1. cadmium germanium nitride(112̄0) slab (space group R3m), 5.0 Å film: DFT (PBE) calculated direct gap Eg,dir 0.663 eV
2. InGa2SbAs2 (space group P3m1), (11-20) surface, 8.6 Å film: r2SCAN meta-GGA calculated direct gap Eg,dir 1.179 eV
3. zinc-blende cadmium selenide(110) slab, 17.2 Å film: PBE0@PBE calculated direct gap Eg,dir 2.499 eV; vs experiment: bulk CdSe (zincblende, F-43m): band gap = 1.7 eV (300 K)
4. ZnHg₂SeTe₂(100) slab (space group Imm2), 6.6 Å film: HSEsol calculated direct gap Eg,dir 1.474 eV
5. Ge₃SSeTe(010) slab (space group Cm), 7.9 Å film: DFT (PBEsol) calculated direct gap Eg,dir 0.796 eV
6. SnPbSTe(112̄0) slab (space group R3m), 4.4 Å film: DFT (PBE) calculated direct gap Eg,dir 1.412 eV
7. aluminum arsenide(110) slab, 14.1 Å film: HSE06 hybrid DFT calculated direct gap Eg,dir 2.045 eV; vs experiment: bulk AlAs (zincblende, F-43m): smallest direct gap = 2.95 eV (300 K)
8. CuPt-ordered GaP₀.₅As₀.₅(112̄0) slab, 11.8 Å film: DFT (PBE) calculated direct gap Eg,dir 1.253 eV; vs experiment: GaP0.5As0.5 (alloy, F-43m): smallest direct gap = 2.04 eV (polycrystal, 1e+17 carriers per cm³, 300 K, electroreflectance)
9. rutile germanium dioxide(100) slab (space group P4₂/mnm), 11.1 Å film: DFT-LDA calculated direct gap Eg,dir 1.956 eV; vs experiment: bulk GeO2 (rutile, P42/mnm): band gap = 4.68 eV (10 K, optical absorption)
10. GeBi₂Te₄ (space group R3̄m), sheet, 1 layer: DFT (PBE) calculated direct gap Eg,dir 1.103 eV; vs experiment: bulk GeBi2Te4 (R-3m): band gap = 0.18 eV
11. ZnHgMgS₃(112̄0) slab (space group P3m1), 4.0 Å film: HSE06@PBE calculated direct gap Eg,dir 3.857 eV
12. ordered Ga₀.₅Al₀.₅Sb(010) slab (space group Cm), 6.6 Å film: HSE06@PBE calculated direct gap Eg,dir 0.879 eV
13. ordered Ga₀.₇₅Al₀.₂₅P₀.₂₅As₀.₇₅ (space group Cm): DFT (PBEsol) calculated direct gap Eg,dir 0.898 eV
14. Mg₂YbSb₂(0001) slab (space group P3̄m1), 7.4 Å film: DFT (PBEsol) (remark: 4f levels left out) calculated direct gap Eg,dir 1.579 eV
15. Sc₄YN₅(001) slab (space group I4/m), 4.6 Å film: r2SCAN meta-GGA calculated direct gap Eg,dir 0.977 eV
16. yttrium niobate (space group P2₁): DFT (PBEsol) calculated direct gap Eg,dir 2.912 eV; vs experiment: YNbO4 (C2/c): optical gap = 4.4 eV (luminescence excitation spectrum)